cubic cesium lead trichloride, cell and ions relaxed in r2SCAN+rVV10
functional: hybrid DFT (HSE06)
calculated band gap: 2.65 eV

Na$_{2}$O (disodium oxide) (Fm$\bar{3}$m)
functional: DFT-PBEsol
calculated band gap: 1.94 eV

GeS$_{3}$Sn (P2$_{1}$/c), cell and ions relaxed in r2SCAN+rVV10
functional: G₀W₀@PBE
calculated band gap: 2.35 eV
expt.: band gap 2.23 eV

Tl$_{6}$SeI$_{4}$ (thallium selenoiodide) (P4/mnc)
functional: r²SCANh
calculated band gap: 2.34 eV
expt.: band gap 1.86 eV

cubic lutetium(III) oxide
functional: hybrid DFT (HSE06)
calculated band gap: 5.32 eV
expt.: band gap 5.79 eV (optical spectra)

CsTe$_{3}$TmZn (Cmcm)
functional: DFT (LDA)
remark: 4f levels left out
calculated band gap: 1.13 eV

I$_{6}$TeTl$_{2}$ (P2$_{1}$/c), cell and ions relaxed in r2SCAN+rVV10
functional: PBEsol with ACBN0's U's
calculated band gap: 1.84 eV
expt.: optical gap 1.47 eV (optical)

cubic potassium tantalum oxide, geometry optimized with r2SCAN
functional: QSGW
calculated band gap: 5.05 eV
expt.: band gap 3.5 eV (powder, diffuse reflectance)

cassiterite (stannic oxide), geometry optimized with r2SCAN
functional: DD-r²SCANH with spin-orbit coupling
calculated band gap: 3.97 eV
expt.: band gap 3.5 eV (n-type electrode)

Ga$_{2}$S$_{5}$Sn$_{2}$ (Pna2$_{1}$)
functional: r²SCANh
calculated band gap: 2.47 eV
expt.: Ga2S5Sn2 (orthorhombic): band gap 2.14 eV

AuCdCsS$_{2}$ (Cmme)
functional: BLYP
calculated band gap: 1.82 eV
expt.: AuCdCsS2 (orthorhombic): band gap 3.06 eV

KNb$_{3}$O$_{8}$ (potassium triniobate) (Cmcm), geometry optimized with r2SCAN
functional: HSE06 with spin-orbit coupling
calculated band gap: 4.12 eV
expt.: optical gap 3.7 eV (at an unstated temperature, on a powder)

Cu$_{2}$SnS$_{3}$ (dicopper tin trisulfide) (Cc)
functional: HSE06+D3
calculated band gap: 0.85 eV

Na2Ga2GeS6 (Fdd2)
functional: B3LYP
calculated band gap: 3.88 eV
expt.: band gap 3.29 eV (orthorhombic)

half-Heusler NiSbTi
functional: hybrid DFT (HSE06)
calculated band gap: 0.00 eV

Nd$_{10}$OSe$_{14}$ (I4$_{1}$/acd)
functional: RPBE
remark: 4f levels left out
calculated band gap: 1.50 eV

CdP4 (P21/c), on the r2SCAN structure
functional: G₀W₀@PBE
calculated band gap: 0.93 eV
expt.: band gap 1.0 eV (monoclinic)

Rh$_{2}$S$_{3}$ (rhodium sesquisulfide) (Pbcn)
functional: hybrid DFT (HSE06)
calculated band gap: 1.21 eV
expt.: band gap 0.8 eV (orthorhombic, thermal gap)

rutile osmium dioxide
functional: HSEsol
calculated band gap: 0.23 eV

defect chalcopyrite HgGa2S4 (I-4), on the r2SCAN structure
functional: LC-ωPBE
calculated band gap: 7.51 eV
expt.: band gap 2.84 eV (300 K, same data interpreted as direct gap, unpolarized, optical measurements)

CdIn2S4 (Fd-3m), on the r2SCAN structure
functional: mBJ
calculated band gap: 2.54 eV
expt.: band gap 2.2 eV (spinel, 298 K, indirect)

claudetite (diarsenic trioxide) (P2$_{1}$/c), cell and ions relaxed in r2SCAN+rVV10
functional: G₀W₀@r²SCAN
calculated band gap: 6.00 eV
expt.: band gap 4.0 eV (monoclinic)

tetragonal barium molybdate, geometry optimized with r2SCAN
functional: G₀W₀@r²SCAN
calculated band gap: 6.57 eV
expt.: optical gap 4.5 eV (scheelite, powder, ball-milled 5 h at 500 rpm, crystallite size 24 nm, UV-Vis absorption)

NaB3O5 (P21/c)
functional: DFT (r2SCAN)
calculated band gap: 5.97 eV